DFT results

1. BaCaAg2AsP (space group C2/m): GGA-PBEsol vt (polycrystal) 2.442 km s⁻¹, Debye characteristic temperature from elastic data 283.2 K
2. thortveitite-type cadmium pyrovanadate: M08-SO calculated smallest direct gap 7.397 eV
3. Pb3As4 (space group P-43m): GGA-PBEsol volume 28.6 Å3/atom
4. B1 aluminum nitride, ε_biax = -3% in the (110) plane: GGA-PBEsol (remark: without LO-TO splitting) ω_max(Γ) 590 cm⁻¹; vs measured: AlN (F-43m): highest zone-centre phonon 646 cm⁻¹ (film, infrared spectroscopic ellipsometry)
5. Ce3Tl3Se2STe3 (space group Cm): HSE06 hybrid DFT volume 34.3 Å3/atom
6. Mg3CdSTe3 (space group R3m): r²SCAN+D3(BJ)-ATM static εr 7.9
7. CsCuCdS2 (space group Cmme): r2SCAN meta-GGA enthalpy of formation -0.90 eV/atom
8. MgZn2CdSTe3 (space group Pm): GGA-PBEsol (remark: doubtful) static εr 10.5